First-principles data

When the (101) surface of Ti2Ni2In (P42/mnm) (no spin) is calculated with r2SCAN meta-GGA, the surface formation energy is 1.79 J m-2.

When In2SeS(0001) surface (P3m1, no. 156) is calculated with r2SCAN+rVV10, the surface formation energy is 0.08 J m-2.

When CuPt-ordered GaAlAs2 is calculated with HSE06, on the structure from r2SCAN+rVV10, of the electrons alone, at long wavelengths, the Δn (HSE06) is 0.012 and the refractive index n (HSE06) is 3.060.

We ran r2SCAN+rVV10 on RbIn3S5 (P2/m) and found that its formation energy is -0.97 eV per atom.

We ran r2SCAN+rVV10 with the gap of HSE06, with independent particles on SrNiTeO6 (P312, no. 149) and found that its Im(ñ) of the film at 365 nm is 0.14 and its film refractive index at 365 nm is 2.75.

We ran r2SCANh on BaSr4O5 (R-3m, no. 166) and found that its average volume per atom is 17.9 Å3/atom.

When AgIn5Se8 (P-42m, no. 111) is calculated with r2SCAN+rVV10, the calculated band-gap energy is 0.62 eV. In experiments on it, the band gap is 1.1 eV (polycrystal, UV-vis absorption edge).

We ran r2SCAN meta-GGA on the (211) surface of B2 TiCo (Pm-3m) and found that its workfunction is 3.67 eV.

When Bi2MoO6 (Pca21, no. 29) is calculated with r2SCAN meta-GGA, the formation energy is -1.75 eV per atom.

We ran r2SCAN meta-GGA on CaTi2O4 (Cmcm, no. 63) and found that its compression modulus is 195 GPa.

When Y3FeGe3 (C2/m, no. 12) is calculated with r2SCAN meta-GGA, the average volume per atom is 21.1 Å3/atom.

When Ba3MgTl (Cmcm) is calculated with G0W0 from r2SCAN, the τe at 2 eV (G₀W₀) is 3.4 fs, the single-shot GW inelastic MFP of excited electrons at 2 eV is 0.8 nm, the single-shot GW inelastic MFP of excited electrons at 5 eV is 0.3 nm, the G0W0 hole lifetime at 2 eV is 1.6 fs and the inelastic mean free path (IMFP) of 2 eV holes from G₀W₀ is 0.6 nm.

We ran r2SCAN meta-GGA on Cd2ZnSe2S (Imm2) and found that its shear modulus μ is 20 GPa and its Young's modulus (Y) is 53 GPa.

We ran isotropic Eliashberg theory in r2SCAN on Zr4BN3 (Pm-3m, no. 221) and found that its isotropic Eliashberg Tc (r2SCAN) is 5.3 K.

When CaCuO2 (P4/mmm) is calculated with r2SCAN meta-GGA, the net spin moment is 0.00 Bohr magnetons per atom.

We ran r2SCAN meta-GGA on BaLa4Ag5 (P4/mmm) and found that its shear modulus μ is 17 GPa and its Young's modulus (Y) is 45 GPa.

When rock-salt barium oxide (Fm-3m, no. 225) (temperature: 300, carriers: electrons, doping: 19) is calculated with r2SCAN meta-GGA, the effective polar phonon frequency in energy units is 49 meV and the longitudinal modulus CL as entered in AMSET is 127 GPa.

When chalcopyrite copper gallium telluride is calculated with Boltzmann equation in r2SCAN, the Wigner coherence term as a fraction of the total lattice thermal conductivity at room temperature (r2SCAN, Boltzmann transport) is 1.25 %, the κL anisotropy (max/min) at room temperature from the r²SCAN phonon BTE is 1.00, the smallest principal value of the lattice thermal conductivity tensor at room temperature calculated with the r²SCAN functional is 11.7 W/(m·K), the r2SCAN BTE mode-averaged phonon linewidth normalized by frequency at room temperature is 1.01 % and the κl,avg (300 K, phonon BTE, r2SCAN) is 11.75 W/(m·K). Experimentally, CuGaTe2 (I-42d) has a thermal conductivity of 0.064 W/(cm K) (chalcopyrite).

We ran r2SCAN, with a core hole on Pb2P3O10 (Cm) (element: O) and found that its site-averaged oxygen 1s XPS binding energy calculated with a core hole is 528.62 eV and its largest O 1s core-level shift between any two sites is 2.27 eV.

We ran r2SCAN+rVV10 on the (311) surface of fcc Pr (Fm-3m) and found that its surface formation energy is 1.07 J m-2.

We ran r2SCAN+rVV10 on NdSiSe3 (P21/c) (remark: 4f moments left out) and found that its net spin moment is 0.00 Bohr magnetons per atom.

When Ti3Ge (I-4, no. 82) is calculated with G0W0 from r2SCAN, the τe at 2 eV (G₀W₀) is 3.9 fs, the single-shot GW inelastic MFP of excited electrons at 2 eV is 0.3 nm, the single-shot GW inelastic MFP of excited electrons at 5 eV is 0.2 nm, the G0W0 hole lifetime at 2 eV is 3.2 fs and the inelastic mean free path (IMFP) of 2 eV holes from G₀W₀ is 0.4 nm.

When CuAlOTe (P4/nmm, no. 129) is calculated with r2SCAN meta-GGA, the formation energy is -1.08 eV per atom.

We ran Boltzmann equation in the hybrid HSE06 on double perovskite Ba2MnMoO6 (remark: without scattering by spins) and found that its HSE06 Boltzmann-transport lattice thermal conductivity anisotropy (highest/lowest direction) at room temperature is 1.00, its HSE06 lattice thermal conductivity along the least conductive direction at room temperature is 3.22 W/(m·K) and its average lattice thermal conductivity at room temperature from the Boltzmann transport equation (HSE06) is 3.22 W/(m·K).